First-principles data

formula; symmetry; method; result; measured
TiCoGe; P-62m, hexagonal; DFT (r2SCAN); "log moment slope with log volume 2.06; hydrostatic bulk modulus 166 GPa"; -
TiMo(PO4)3; R3c, rhombohedral; r²SCAN+U; "quadrupole coupling size (Mo) 8.62 MHz; highest NQR line (Mo) 2.59 MHz; field gradient Vzz (P) -2.08 ×10²¹ V/m²; field gradient's asymmetry (P) 0.28"; -
La4Ni2Cu5; P2/m, monoclinic; DFT (r2SCAN); "mean Bader charge (La) 1.34 e; mean Bader charge (Ni) -0.82 e; mean Bader charge (Cu) -0.74 e"; -
Zr2WO4(PO4)2; Pbcn, orthorhombic; DFT (r2SCAN); cohesive energy with spin-orbit coupling 6.41 eV/atom; -
Rh2Zn2Ge; P4/mbm, tetragonal; DFT (r2SCAN); mean interband ε2 from 800 to 2500 nm 15; -
CaY3Au4; R-3m; DFT (r2SCAN); "permittivity at 633 nm (ε1) -4.6; permittivity at 633 nm (ε2) 4.8"; -
Cs3CeSc2S6; C2/m; r²SCAN+rVV10; "electron density of states mass 0.89 m_e; effective density of conduction states at 300 K 2.1e+19 per cm³; distance to the next conduction band of its spin 0.36 eV; distance to the conduction bottom of the other spin 0.04 eV; hole density of states mass 21 m_e; effective density of valence states at 300 K 2.3e+21 per cm³"; -
Au8Zn3In2; Cmmm, orthorhombic; DFT (r2SCAN); "nearest neighbours (Au–Zn) 2.64 Å; nearest neighbours (Au–In) 2.85 Å"; -
Y2Au4InGa3; P-4m2; DFT (r2SCAN); states at the Fermi level 0.43 per eV per atom; -
PdTe; R3m; DFT (r2SCAN); "mean Bader basin volume (Pd) 18.5 Å³; mean Bader basin volume (Te) 27.0 Å³"; -
Ba3BiO3Cl3; Pnma, orthorhombic; r²SCAN+rVV10; volume 25.2 Å³ per atom; volume 25.55 Å³/atom (diffraction)
CuTeF6; P-1, triclinic; hybrid DFT (HSE06); sizes of the largest moments within atomic spheres (Cu) 0.83 μB; -